Crystal; Space group; Case; Method; Remark; Result; lab value
Ga3Al4N7; Cm; -; HSE06; -; "calculated largest spacing between adjacent energy levels near the Fermi level 4.263 eV; calculated electronic gap between occupied and empty levels 4.263 eV"; -
CaLa2Se4; P2/m; -; r²SCAN0; -; "calculated largest spacing between adjacent energy levels near the Fermi level 2.955 eV; calculated electronic gap between occupied and empty levels 2.955 eV"; -
Hf2Sn2S7Se; P3m1; neutral tin monovacancy (next to 3 S and 3 Se), 36 atoms per supercell; RS-DDH; -; "calculated largest spacing between adjacent energy levels near the Fermi level 1.266 eV; calculated electronic gap between occupied and empty levels 1.266 eV"; -
Cs2KIrF6; Fm-3m; -; HSE06; -; "calculated largest spacing between adjacent energy levels near the Fermi level 4.716 eV; calculated electronic gap between occupied and empty levels 4.716 eV"; -
Ca2SnS4; Pbam; neutral tin monovacancy, 28 atoms per supercell; HSE06; -; "calculated largest spacing between adjacent energy levels near the Fermi level 0.514 eV; calculated electronic gap between occupied and empty levels 0.198 eV; total magnetization of the cell 4 Bohr magnetons; largest single-site spin moment (m_max) 0.649 Bohr magnetons"; undoped Ca2SnS4 (orthorhombic): band gap 2.32 eV
Na2BeGeSe4; I-4; Si substituting for Ge, 1 in 4; DD-r²SCANH; -; "calculated largest spacing between adjacent energy levels near the Fermi level 3.607 eV; calculated electronic gap between occupied and empty levels 3.607 eV"; -
Mg2Ag4Ga2OF13; P1; close pair; PBEsol; -; "calculated largest spacing between adjacent energy levels near the Fermi level 1.024 eV; calculated electronic gap between occupied and empty levels 0.124 eV"; -
orthorhombic Ba2SiO4; Pnma; -; optB88-vdW; -; "calculated largest spacing between adjacent energy levels near the Fermi level 4.933 eV; calculated electronic gap between occupied and empty levels 4.933 eV"; -
Ga3AlN4; I-42m; neutral Ga vacancy (site 2 of 2), 32-atom cell; HSE06; -; "calculated largest spacing between adjacent energy levels near the Fermi level 1.776 eV; calculated electronic gap between occupied and empty levels 0.000 eV"; Al0.25Ga0.75N (alloy, amorphous): optical gap 4.1 eV (film, from transmission cutoff near 300 nm, UV-visible transmission)
ZrTiGe2O8; Cm; -; r²SCAN+D3(BJ); -; "calculated largest spacing between adjacent energy levels near the Fermi level 3.577 eV; calculated electronic gap between occupied and empty levels 3.577 eV"; -
InGaAl2P4; P-4m2; cadmium replacing aluminum (site 3 of 3), 1-in-8 replacement; HSE06; -; "calculated largest spacing between adjacent energy levels near the Fermi level 1.734 eV; calculated electronic gap between occupied and empty levels 0.000 eV"; -
Mg2AgAlTe4; I-42m; Sb substituting for Te, 1 in 20; HSE06; -; "calculated largest spacing between adjacent energy levels near the Fermi level 1.461 eV; calculated electronic gap between occupied and empty levels 0.959 eV; total magnetization of the cell 1 Bohr magnetons; largest single-site spin moment (m_max) 0.392 Bohr magnetons"; -
monoclinic InVO4; C2/m; hafnium replacing indium (site 2 of 2), 1-in-4 replacement; DSH; -; "calculated largest spacing between adjacent energy levels near the Fermi level 2.601 eV; total magnetization of the cell 1 Bohr magnetons; largest single-site spin moment (m_max) 0.641 Bohr magnetons"; -
Ag2HgI4; I-42m; zinc replacing mercury, 1-in-8 replacement; HSE06; -; "calculated largest spacing between adjacent energy levels near the Fermi level 2.415 eV; calculated electronic gap between occupied and empty levels 2.415 eV"; Ag2HgI4 (I-4): band gap 2.45 eV (nanostructure, diffuse reflectance)
stannite-type Cu2ZnSnS4; -; gold replacing copper, 1-in-10 replacement; HISS+SOC; -; "calculated largest spacing between adjacent energy levels near the Fermi level 1.692 eV; calculated electronic gap between occupied and empty levels 1.692 eV"; -
Mn3WO6; R-3; -; PBEsol+U; not the ground state; "calculated largest spacing between adjacent energy levels near the Fermi level 1.521 eV; calculated electronic gap between occupied and empty levels 1.521 eV"; -